{"compound": "In3Au6BiSb2", "space_group": "Cm", "method": "BLYP", "remark": "doubtful: it includes the strain energy of another functional's geometry", "mixing enthalpy with respect to R3m InAu2Sb and R3m InAu2Bi [meV/atom]": 0.531}
{"compound": "Pd3PtSi4", "space_group": "Pm", "method": "HISS", "volume per atom [Å³ per atom]": 14.6}
{"compound": "LiBa2RuO6", "space_group": "Fm-3m", "system": "(110) surface, 5.6 Å film", "method": "PBEsol", "vacuum work function [eV]": 4.66}
{"compound": "ScMoO2", "space_group": "R-3m", "system": "(10-10) face, d_slab = 4.4 Å", "method": "r²SCAN", "remark": "doubtful: it includes the strain energy of another functional's geometry", "E_surf [J/m^2]": 1.18}
{"compound": "Sn2HfF8", "space_group": "C2/m", "method": "r²SCAN+rVV10", "calculated minimum vertical band gap [eV]": 4.356}
{"compound": "Co2B", "space_group": "I4/mcm", "system": "vanadium replacing Co, 25% V-doped", "method": "WC", "mean density of states in a window of roughly ±0.4 eV centred on EF [states/eV per atom]": 0.970, "spin polarization P close to the Fermi level [%]": -14.48, "net spin magnetisation per cell [μ_B]": 2.439, "maximum atom-resolved spin moment [μ_B]": 0.885}
{"compound": "Sb2Se2S", "space_group": "Cm", "method": "GW (G0W0@HSE06)", "calculated bandgap energy [eV]": 0.82, "experiment": "Sb2Se2S (alloy, Pnma): band gap = 1.25 eV (nanostructure, optical absorption)"}
{"compound": "Sr4GeS5", "space_group": "I4", "method": "PBEsol", "calculated largest Eg near the Fermi energy [eV]": 2.192, "calculated energy separation between the highest filled and lowest empty states [eV]": 2.192}
{"compound": "GeSi5", "space_group": "R3", "system": "neutral Ge antisite on the Si site (site 6 of 6), supercell size: 48 atoms, chemical potential limit: Si-rich", "method": "SevenNet-l3i5 (machine-learned potential)", "energy of formation [eV]": -0.19}
{"compound": "c-BN", "system": "P replacing N, 1 of 27 replaced", "method": "r²SCAN", "calculated largest Eg near the Fermi energy [eV]": 4.106, "calculated energy separation between the highest filled and lowest empty states [eV]": 4.106, "experiment": "undoped BN (cubic, F-43m): band gap = 6.1 eV"}
{"compound": "Ti3AlC2", "space_group": "P63/mmc", "system": "Fe replacing Al, 1 of 8 replaced", "method": "PBEsol", "mean density of states in a window of roughly ±0.4 eV centred on EF [states/eV per atom]": 0.405, "spin polarization P close to the Fermi level [%]": -5.70, "net spin magnetisation per cell [μ_B]": 2.288, "maximum atom-resolved spin moment [μ_B]": 2.635}
{"compound": "α-WP2", "method": "rMS-RPBEl", "mean density of states in a window of roughly ±0.4 eV centred on EF [states/eV per atom]": 0.307}